With r²SCAN, we obtain for SnCuLiS$_{3}$ [Cc, monoclinic] a bulk modulus of 49 GPa.
With r²SCAN, we obtain for Hf$_{3}$LaN$_{4}$ [P6$_{3}$/mmc, hexagonal] a bulk modulus of 216 GPa.
With r2SCAN+rVV10, we obtain for Bi$_{3}$Sr$_{8}$SbTe$_{2}$ [C2, monoclinic] a bulk modulus of 34 GPa.
Calculations on Cu$_{2}$Ni$_{4}$Te$_{3}$O$_{12}$ [P$\bar{1}$, triclinic] with r2SCAN+U yield a bulk modulus of 65 GPa.
With r²SCAN, we obtain for Au$_{2}$CuTi$_{3}$ [Pmma, orthorhombic] a bulk modulus of 143 GPa.
With r2SCAN+rVV10, we obtain for Y2GaTe [Cmcm] a bulk modulus of 69 GPa.
Calculations on Ba2LaV2O7 [I4/mmm] with r²SCAN yield a bulk modulus of 138 GPa.
With r²SCAN, we obtain for MoHf$_{4}$Ge$_{3}$ [I4/mcm, tetragonal] a bulk modulus of 159 GPa.
With r²SCAN, we obtain for W$_{6}$GaInTe$_{6}$ [Pm, monoclinic] a bulk modulus of 33 GPa.
Calculations on Sn$_{9}$Au$_{8}$OsMg$_{7}$Y$_{2}$ [Imm2, orthorhombic] with PBEsol yield a bulk modulus of 81 GPa.
Calculations on InTi4N3 [P63/mmc] with r²SCAN yield a bulk modulus of 203 GPa.
Calculations on Zn$_{12}$Nb$_{4}$Sr$_{2}$Na [R3m, rhombohedral] with r2SCAN+rVV10 yield a bulk modulus of 54 GPa.
With r2SCAN+rVV10, we obtain for Cs$_{2}$As$_{6}$Te [P$\bar{1}$, triclinic] a bulk modulus of 12 GPa.
Calculations on V$_{13}$O$_{31}$ [P$\bar{6}$, hexagonal] with r2SCAN+D4 yield a bulk modulus of 47 GPa.
With r²SCAN, we obtain for Al$_{3}$Gd$_{2}$NaSi$_{2}$O$_{12}$ [I4$_{1}$/acd, tetragonal] a bulk modulus of 174 GPa.
With r2SCAN+U+rVV10, we obtain for W2Re2O13 [C2] a bulk modulus of 30 GPa.
With r²SCAN, we obtain for W$_{4}$Nb$_{9}$NaSe$_{2}$ [P4/mmm, tetragonal] a bulk modulus of 141 GPa.
Calculations on Zr$_{3}$Y$_{6}$N$_{8}$F$_{2}$ [P$\bar{1}$, triclinic] with r2SCAN+rVV10 yield a bulk modulus of 154 GPa.
With r2SCAN+rVV10, we obtain for Nb$_{2}$CsAsS$_{2}$ [P$\bar{6}$m2, hexagonal] a bulk modulus of 96 GPa.
Calculations on rhombohedral C60 polymer (C) [R-3m] with r2SCAN+rVV10 yield a bulk modulus of 56 GPa. When C (diamond, Fd-3m) is measured, the bulk modulus is 442 GPa (ultrasonic measurement).
With LDA, we obtain for ReW$_{3}$Zr$_{2}$ [R$\bar{3}$m, rhombohedral] a bulk modulus of 249 GPa.
Calculations on Al$_{5}$Ti$_{2}$Ge [Cmmm, orthorhombic] with r²SCAN yield a bulk modulus of 117 GPa.
Calculations on AlGeTe [R$\bar{3}$m, rhombohedral] with r2SCAN+D4 yield a bulk modulus of 30 GPa.
With r2SCAN+rVV10, we obtain for Pt$_{7}$Te [Fm$\bar{3}$m, cubic] a bulk modulus of 242 GPa.
With r²SCAN, we obtain for RhCuAl2 [Fm-3m] a bulk modulus of 174 GPa.
With r²SCAN, we obtain for WTi$_{6}$Sc$_{2}$N$_{9}$ [P1, triclinic] a bulk modulus of 278 GPa.
With r²SCAN, we obtain for MgPtCd [F-43m] a bulk modulus of 86 GPa.
Calculations on Rh$_{3}$Ca$_{2}$Si [R$\bar{3}$m, rhombohedral] with r²SCAN yield a bulk modulus of 129 GPa.
Calculations on Al$_{15}$In$_{16}$MoSb$_{31}$Te [Cm, monoclinic] with r2SCAN+rVV10 yield a bulk modulus of 51 GPa.
Calculations on Pt6InAl [P4/mmm] with r2SCAN+rVV10 yield a bulk modulus of 241 GPa.
Calculations on EuLaN$_{3}$ [Cmcm, orthorhombic] with r²SCAN yield a bulk modulus of 107 GPa.
Calculations on CaGeSi [R$\bar{3}$m, rhombohedral] with r2SCAN+rVV10 yield a bulk modulus of 64 GPa.